Task: estimate the r2SCAN result for Co2AlP (P4/mmm, tetragonal).
Answer: magnetic moment 0.00 μB per atom

Task: estimate the r2SCAN result for rock-salt SnTe (Fm-3m).
Answer: magnetic moment 0.00 μB per atom

Task: estimate the r2SCAN result for C38-type manganese aluminum germanide.
Answer: magnetic moment 0.79 μB per atom
Experimentally, it has a net moment of 0.567 μB/atom (extrapolated to 0 K, by magnetisation measurements, on a single crystal).

Q: What does r2SCAN give for Ni4VO8 (R3m) (remark: the magnetic order is undecided)?
A: The magnetic moment is 0.00 μB per atom.

Task: estimate the HSE06 result for h-magnesia.
Answer: magnetic moment 0.00 μB per atom

Q: What does r2SCAN give for Sc8ThN9 (I4/mmm, tetragonal)?
A: The magnetic moment is 0.00 μB per atom.

Q: What does r²SCAN+U give for NaCrV4O12 (C2/c, monoclinic) (remark: the magnetic order is undecided)?
A: The magnetic moment is 0.17 μB per atom.

Q: What does r²SCAN+U+rVV10 give for LiCuO2 (P-4m2, tetragonal)?
A: The magnetic moment is 0.00 μB per atom.

Task: estimate the r2SCAN result for Cs3Ca2F7 (I4/mmm, tetragonal).
Answer: magnetic moment 0.00 μB per atom

Q: What does r2SCAN give for lead selenate (I4_1/a, tetragonal)?
A: The magnetic moment is 0.00 μB per atom.

Task: estimate the r²SCAN+rVV10 result for Mg2GeTe4 (Pnma, orthorhombic).
Answer: magnetic moment 0.00 μB per atom

Task: estimate the r2SCAN result for Ir3AuSn4 (P2_1/c, monoclinic).
Answer: magnetic moment 0.00 μB per atom

Q: What does r2SCAN give for D022 TaPd3?
A: The magnetic moment is 0.00 μB per atom.

Task: estimate the HSE06 result for SrLa2Sc2Al2SiO12 (I41/acd).
Answer: magnetic moment 0.00 μB per atom

Task: estimate the HSE06 result for PbCu2SiS4 (Ama2, orthorhombic).
Answer: magnetic moment 0.00 μB per atom

Q: What does r2SCAN give for Ba4SnO6 (R-3c, rhombohedral)?
A: The magnetic moment is 0.00 μB per atom.

Q: What does PBEsol give for pyrochlore lanthanum hafnium oxide (Fd-3m, cubic)?
A: The magnetic moment is 0.00 μB per atom.

Q: What does r2SCAN give for Sc4AlN3 (Cmcm, orthorhombic) (remark: the magnetic order is undecided)?
A: The magnetic moment is 0.05 μB per atom.

Q: What does HSE06 give for GaAlP2 (P-4m2, tetragonal)?
A: The magnetic moment is 0.00 μB per atom.

Task: estimate the r2SCAN result for sodium metathioborate (I-42d, tetragonal).
Answer: magnetic moment 0.00 μB per atom

Task: estimate the r2SCAN result for YCu3Al2 (Cmmm, orthorhombic).
Answer: magnetic moment 0.00 μB per atom

Task: estimate the r²SCAN+rVV10 result for CsBa4Ge5 (Cmcm, orthorhombic) (remark: the magnetic order is undecided).
Answer: magnetic moment 0.04 μB per atom

Q: What does r2SCAN give for AuInO2 (Cmcm, orthorhombic)?
A: The magnetic moment is 0.00 μB per atom.

Task: estimate the r2SCAN result for CaSc8SiS10 (P-1, triclinic).
Answer: magnetic moment 0.00 μB per atom

Task: estimate the r2SCAN result for Ni2Rh3Cd2Zn3Al (I4mm, tetragonal).
Answer: magnetic moment 0.00 μB per atom

Q: What does r²SCAN+rVV10 give for CdSn2As2 (R-3m, rhombohedral)?
A: The magnetic moment is 0.00 μB per atom.

Q: What does r2SCAN give for ScHf11N12S6 (P31m, trigonal)?
A: The magnetic moment is 0.00 μB per atom.

Q: What does HSE06 give for zincblende cadmium(II) sulfide (F-43m, cubic)?
A: The magnetic moment is 0.00 μB per atom.

Q: What does r²SCAN+rVV10 give for InSbO2F4 (P21/c)?
A: The magnetic moment is 0.00 μB per atom.

Task: estimate the r²SCAN+D4 result for BiRhTe (P3m1, trigonal).
Answer: magnetic moment 0.00 μB per atom

Q: What does r2SCAN give for NdCuO3 (C2/m, monoclinic) (remark: 4f moments left out)?
A: The magnetic moment is 0.00 μB per atom.

Task: estimate the r2SCAN result for AuTaN2 (R-3m, rhombohedral).
Answer: magnetic moment 0.00 μB per atom